{"formula": "NbPd8", "case": "(100) film, about 8 Å thick ({110} on the underlying cubic axes)", "xc": "r²SCAN", "work function φ [eV]": 4.75}
{"formula": "InAlS2", "sg": "C2", "case": "(100) surface, 10.0 Å film", "xc": "GGA-PBEsol", "mean NN distance [angstrom]": 2.396, "height difference between the highest and lowest nuclei in the film [angstrom]": 9.137, "minimum nearest-neighbour distance [angstrom]": 2.244}
{"formula": "CaAl2Se4", "sg": "I422", "case": "(100) surface, 14.9 Å film", "xc": "GGA-PBEsol", "ionisation energy [eV]": 6.14}
{"formula": "GaLiAs2O7", "sg": "C2, no. 5", "case": "neutral O vacancy (V_{O}) (site 1 of 4), supercell of 33 atoms", "xc": "HSE", "theoretical largest eigenvalue gap in the neighborhood of the Fermi level [eV]": 3.561, "theoretical gap between the highest occupied and lowest unoccupied levels [eV]": 3.561}
{"formula": "TaZrN3", "sg": "Pnma, no. 62", "case": "Ru incorporated on the Ta sublattice (Ru_{Ta}), 1 of 8 replaced", "xc": "HSE", "theoretical largest eigenvalue gap in the neighborhood of the Fermi level [eV]": 0.443, "theoretical gap between the highest occupied and lowest unoccupied levels [eV]": 0.443, "net spin magnetic moment per cell [μB]": 1, "maximum atom-resolved spin moment [μB]": 0.595}
{"formula": "ZrRb2Cl4Br2", "sg": "C2/m, no. 12", "xc": "HSEsol", "theoretical bandgap [eV]": 4.50, "observed": "ZrRb2Cl4Br2 (alloy, Fm-3m): optical gap = 3.78 eV (optical band gap)"}
{"formula": "CuLaBaS3(0 1 0) slab", "sg": "P2_1/m, no. 11", "case": "8.1 Å thin film", "xc": "AM05", "CBM depth below vacuum [eV]": 2.31}
{"formula": "VNbO5(0 1 0) slab", "sg": "P2_1/m, no. 11", "case": "5.5 Å thin film", "xc": "r²SCAN", "theoretical minimum direct energy gap [eV]": 2.651}
{"formula": "PtSnVS6", "sg": "Cm, no. 8", "case": "ultrathin sheet, 1 layer thick", "xc": "GGA-PBEsol", "maximum atom-resolved spin moment [μB]": 1.283}
{"formula": "SrAuP", "sg": "I-4m2", "case": "(100) surface, 4.3 Å film", "xc": "GGA-PBEsol", "work function φ [eV]": 2.75}
{"formula": "InZnZr4(1 1 0) slab", "sg": "C2/m, no. 12", "case": "14.5 Å thin film", "xc": "HISS", "theoretical bandgap [eV]": 0.00}
{"formula": "RuCo2Ni3Al6", "sg": "P2/m", "xc": "BLYP", "DOS within ~0.4 eV of E_F [states/eV per atom]": 0.421, "spin polarization ratio near the Fermi energy [%]": 4.25, "maximum atom-resolved spin moment [μB]": 0.282}
{"formula": "AuScSi(11-20) slab", "sg": "P-6m2, no. 187", "case": "8.4 Å thin film", "xc": "r²SCAN", "mean NN distance [angstrom]": 2.589, "height difference between the highest and lowest nuclei in the film [angstrom]": 6.441, "minimum nearest-neighbour distance [angstrom]": 2.467}
{"formula": "antiperovskite InSc3N", "xc": "GGA-PBEsol", "cell volume per atom [Å3/atom]": 17.3, "observed": "volume = 17.60 Å³/atom (diffraction)"}
{"formula": "CdMgS2(0 1 0) slab", "sg": "Pmmn, no. 59", "case": "15.9 Å thin film", "xc": "MS2", "remark": "doubtful: it includes the strain energy of another functional's geometry", "surface energy [J/m^2]": 0.42}
{"formula": "AuCuRb2I2Br4", "sg": "Fmmm, no. 69", "xc": "DFT-LDA", "remark": "doubtful: it includes the strain energy of another functional's geometry", "energy relative to the composition-weighted average of Rb2CuAuI6 and Rb2CuAuBr6 in their I4/mmm forms [meV atom⁻¹]": -2.686}
{"formula": "Cs3RbBr4F4", "sg": "Amm2", "xc": "DD-RSH-CAM+SOC", "theoretical bandgap [eV]": 5.98}
{"formula": "SnGe4S4Te(11-20) slab", "sg": "R3m, no. 160", "case": "5.8 Å thin film", "xc": "r²SCAN", "remark": "doubtful: it includes the strain energy of another functional's geometry", "surface energy [J/m^2]": 0.25}
{"formula": "Sn4SiCGe4", "sg": "P1, no. 1", "xc": "PET-MAD-S 1.6 (machine-learned potential)", "cell volume per atom [Å3/atom]": 23.9}
{"formula": "ZnNi2V(1 1 0) slab", "sg": "P4/mmm, no. 123", "case": "3.6 Å thin film", "xc": "r²SCAN+rVV10", "surface energy [J/m^2]": 2.61}
{"formula": "VRu", "case": "(110) film, about 13 Å thick, with Pt for the outermost Ru", "xc": "GGA-PBEsol", "work function φ [eV]": 5.08}
{"formula": "Pd5YSi", "sg": "P4/mmm, no. 123", "xc": "r²SCAN", "DOS within ~0.4 eV of E_F [states/eV per atom]": 0.163}
{"formula": "PtTeCl2", "sg": "P-1", "case": "sheet, 1 layer", "xc": "vdW-DF-cx", "ionisation energy [eV]": 6.93}
{"formula": "MnNb2S6", "sg": "C2/m", "xc": "r²SCAN+rVV10", "remark": "not the ground state", "cell volume per atom [Å3/atom]": 19.5}